Computed values

r2SCAN gives MoPt<sub>2</sub>Ta in Pmm2, no. 25 an average volume per atom of 15.6 Å^3/atom.
PBE+D3(BJ) predicts that hafnium(IV) chloride (HfCl<sub>4</sub>) in P2/c, no. 13 (under uniaxial strain of -3% in the [001] direction) has an average volume per atom of 27.0 Å^3/atom. In the lab, unstrained HfCl4 (P2/c) shows a volume of 27.35 Å³/atom (diffraction).